Computed values

With HSE, we obtain for TiSn₂O₆ (titanium tin oxide) (P3̄1m) a computed min. direct gap of 4.256 eV. With HSE, we obtain for Zr2TiSiO8 (Imm2) a computed min. direct gap of 4.004 eV. Calculations on ZnMg₃CdS₂Te₃ (Cm) ((001) biaxial strain, ε∥ = -2.4%, ε⊥ = 0) with HSE yield a computed min. direct gap of 2.303 eV. Calculations on Zn₃Ca₂Se₄Te (R3m) with r²SCAN yield a computed min. direct gap of 1.085 eV. With HSE, we obtain for Ga₂Rb₂SiGe (P6̄m2) ((0001) biaxial strain, ε∥ = +3%, ε⊥ = 0) a computed min. direct gap of 0.409 eV, a strain energy of 19.64 meV atom⁻¹ and a mean in-plane stress (negative in compression) of 3.235 GPa. Calculations on In₃AlSb₄ (indium aluminum antimonide) (Pm) (fixed Ga₃AlSb₄ cell) with DFT-LDA yield a computed min. direct gap of 0.517 eV. With r²SCAN, we obtain for CsYSe₂ (cesium yttrium selenide) (P3̄m1) a computed min. direct gap of 2.503 eV. With HSE, we obtain for SnZrBr₆ (tin zirconium bromide) (R3̄) a computed min. direct gap of 2.735 eV. Calculations on beta-PtO2 (Pnnm) with HSE yield a computed min. direct gap of 2.110 eV. Calculations on Br₂ICl (C2/m) (+3% biaxial strain parallel to (001)) with rVV10 (remark: doubtful: it relaxed to a cell whose proportions differ from the given one's by over 8%) yield a computed min. direct gap of 0.932 eV. With HSE, we obtain for In₂Na₂SiGe₃O₁₂ (P1) a computed min. direct gap of 4.783 eV. Calculations on AcLaLi₄K₂As₄ (C2/m) (+0.5% biaxial strain parallel to (001)) with HISS+SOC yield a computed min. direct gap of 1.624 eV. Calculations on CuCd₂InSe₄ (copper cadmium indium selenide) (Cm) with HSE yield a computed min. direct gap of 0.718 eV. Experimentally, CuCd2InSe4 (alloy, F-43m) has a band gap of 1.05 eV. With GW (G0W0@r2SCAN), we obtain for K₄H₂ClBr (P2/m) (pressure: 6 GPa) a computed min. direct gap of 7.244 eV. Calculations on Ba₂ZrTiSe₆ (barium zirconium titanium selenide) (Fm3̄m) with HSE yield a computed min. direct gap of 0.284 eV. Calculations on GaIn₃P₂Sb₂ (C2) (+2% biaxial strain parallel to (100)) with evGW@r2SCAN yield a computed min. direct gap of 0.703 eV. With GW (G0W0@HSE06), we obtain for Li₃PSSe₃ (Cm) a computed min. direct gap of 4.094 eV. Calculations on orthorhombic barium titanate (applied [100]–[001] shear of +3.38%) with r²SCAN yield a computed min. direct gap of 3.223 eV. Measurements on unstrained BaTiO3 (tetragonal, P4mm) find a smallest direct gap of 3.13 eV (single crystal, 298 K, from k^2 extrapolation, optical absorption edge). Calculations on GaAl₅N₆ (gallium aluminum nitride) (P31m) with MVS yield a computed min. direct gap of 4.749 eV. With DSH, we obtain for Ba₃Sb₂O₈ (R3̄m) a computed min. direct gap of 6.460 eV. With HSE, we obtain for RbLiSnCl₆ (rubidium lithium tin chloride) (P312) (pressure: 3 GPa) a computed min. direct gap of 4.480 eV. With DD-RSH-CAM, we obtain for Rb₂CdO₂ (rubidium cadmium oxide) (I4/mmm) a computed min. direct gap of 4.715 eV. With evGW@r2SCAN, we obtain for GaPOS₃ (P1) (-1.2% axial strain in the [001] direction) a computed min. direct gap of 5.473 eV. Calculations on ReAlGe (rhenium aluminum germanide) (P4/nmm) with M05-2X yield a computed min. direct gap of 3.916 eV. Calculations on SnSi₃ (tin silicide) (P2/m) with HSE yield a computed min. direct gap of 0.615 eV. With M06, we obtain for In₅AlN₆ (indium aluminum nitride) (P3m1) a computed min. direct gap of 1.542 eV. With HSE, we obtain for AlIn₄PAs₄ (Imm2) (+1% axial strain in the [100] direction) a computed min. direct gap of 0.917 eV, a strain energy of 0.738 meV atom⁻¹ and a σ (uniaxial, tension positive) of 0.884 GPa. Calculations on Sc₂GaN₃ (scandium gallium nitride) (Immm) (fixed Sc₂AlN₃ cell) with r²SCAN yield a computed min. direct gap of 2.050 eV. With M06-SX, we obtain for Mo₂WSe₆ (molybdenum tungsten selenide) (Cm) a computed min. direct gap of 1.863 eV. With HSE06+D3(BJ), we obtain for PtSnS₃Se (Cm) (+1% axial strain in the [001] direction) a computed min. direct gap of 1.865 eV, a strain energy of 0.866 meV atom⁻¹ and a σ (uniaxial, tension positive) of 1.383 GPa. Calculations on HfZrNiS₄ (hafnium zirconium nickel sulfide) (Cm) with HSE yield a computed min. direct gap of 0.870 eV. Calculations on Ba₂SeH₂ (P3̄m1) (pressure: 4 GPa) with DD-r2SCANH yield a computed min. direct gap of 3.825 eV.